r2SCAN predicts that rhombohedral Tc$_{3}$C$_{2}$ (#166) has a shear modulus of 243 GPa and a Young's modulus of 596 GPa. r2SCAN predicts that C15 Be$_{2}$Ta has a density of 9.59 g/cm³, an energy above competing phases of 31 meV/atom, a cohesive energy of 5.40 eV/atom and a states at Fermi level of 0.41 per eV per atom. Experimentally, Be2Ta (Fd-3m) has a density of 8.95 g/cm³. r²SCAN+rVV10 predicts that triclinic In$_{3}$Sc$_{7}$S$_{12}$ (#2) has a bulk modulus of 45 GPa. HSE06 predicts that rhombohedral Sn$_{8}$BeLa$_{16}$Ca$_{7}$O$_{48}$ (#146) has a formation energy of -2.9 eV per atom. r2SCAN gives trigonal Ca$_{3}$Sr$_{2}$SF$_{8}$ (#164) a net magnetic moment of 0.0 μB per atom. r²SCAN+U predicts that CuSiO3 (P2/m) has a volume of 13 Å³ per atom. Measurements on CuSiO3 (R-3) find a volume of 15.50 Å³/atom (diffraction). r2SCAN predicts that a (02$\bar{2}$1) slab of rhombohedral N$_{3}$H$_{12}$KSn$_{4}$F$_{12}$ (#146) has a surface energy of 0.1 J/m². r²SCAN+rVV10 predicts that La2Hf (I4/mmm) has a bulk modulus of 37 GPa. r2SCAN gives tetragonal Ta$_{2}$Se (#129) a volume of 20 Å³ per atom. In the lab, it shows a volume of 18.67 Å³/atom (diffraction). r2SCAN gives TcSi (Pm-3m) a formation energy of -0.4 eV per atom. r2SCAN gives tetragonal Ag$_{4}$SiO$_{4}$ (#86) (remark: no self-trapped carrier was found) an electron self-trapping energy of 0.00 eV. r2SCAN predicts that trigonal TcSn$_{16}$Zr$_{7}$O$_{48}$ (#162) has a bulk modulus of 203 GPa. HSE06 predicts that Be2GaPN4 (Pnma) has a calculated band gap of 6.3 eV. r²SCAN, against HSE06's band edges gives the point defect $\mathrm{H_{i}}$ in orthorhombic Cu$_{2}$Li$_{2}$SiTe$_{3}$Se (#62) a formation energy of interstitial H⁺ at the valence-band top of 0.88 eV. r2SCAN gives triclinic Sr$_{8}$Ca$_{8}$Y$_{7}$Ru$_{8}$O$_{48}$B (#1) an energy above competing phases of 38 meV/atom. r2SCAN gives Ag3Mg6ZnAl2Te12 (I-42m) a calculated band gap of 0.0 eV. r2SCAN predicts that the (10-10) surface of wurtzite AlN (P63mc) has an ionization potential of 5.8 eV. Experimentally, AlN (P63mc) has an ionisation energy of 9.5 eV (air-exposed epitaxial film, unchanged after sputter and anneal, synchrotron ARUPS). r2SCAN predicts that RbKU2O6 (Fm-3m) has a formation energy of -3.2 eV per atom. r2SCAN predicts that Co2Ru2GaAl3 (P4/nmm) has a bulk modulus of 210 GPa. r²SCAN+rVV10 predicts that a (110) slab of tetragonal Ga$_{2}$ZnCu$_{4}$GeS$_{8}$ (#111) has a surface energy of 0.8 J/m². r2SCAN predicts that tetragonal Cu$_{2}$ThSi$_{2}$ (#139) has a bulk modulus of 138 GPa. r²SCAN+rVV10 gives trigonal In$_{3}$Se$_{4}$ (#164) a formation energy of -0.7 eV per atom. r2SCAN gives a (01$\bar{1}$1) slab of trigonal Sr$_{2}$BaAs$_{2}$ (#164) (remark: on (01−11), N next to Sr, H to As) an energy of NH3's fragments side by side in r2SCAN of -0.23 eV. r2SCAN predicts that monoclinic Sn$_{6}$Al$_{3}$PtPd$_{5}$Ni$_{3}$Hf$_{9}$Li$_{3}$ (#8) has a formation energy of -0.7 eV per atom. r2SCAN predicts that tetragonal PbSeO$_{4}$ (#88) has a net magnetic moment of 0.0 μB per atom. PBEsol gives cubic TiHf$_{6}$N$_{8}$ (#225) a formation energy of -1.8 eV per atom. r2SCAN gives In2Ga4O9 (P-3c1) a formation energy of -1.9 eV per atom. the study of a defect (r²SCAN, against HSE06's band edges) gives the point defect $\mathrm{F_{i}}$ in orthorhombic AlGaBeO$_{4}$ (#74) a defect's formation energy in mid-gap, under the growth that favours it of 3.62 eV and a mid-gap cost of interstitial F from its element of 0.69 eV. r2SCAN gives orthorhombic Ca$_{7}$Ag$_{24}$LiF$_{48}$ (#35) a volume of 16 Å³ per atom. r2SCAN gives trigonal Pd$_{7}$Co$_{3}$Mn$_{2}$ (#164) a bulk modulus of 154 GPa. HSE06 predicts that monoclinic Hf$_{2}$N$_{2}$Po (#14) has a calculated least direct gap of 0.78 eV and a calculated band gap with spin-orbit coupling of 0.35 eV. r2SCAN gives rhombohedral Nb$_{3}$CoBa$_{4}$O$_{12}$ (#166) a volume of 14 Å³ per atom.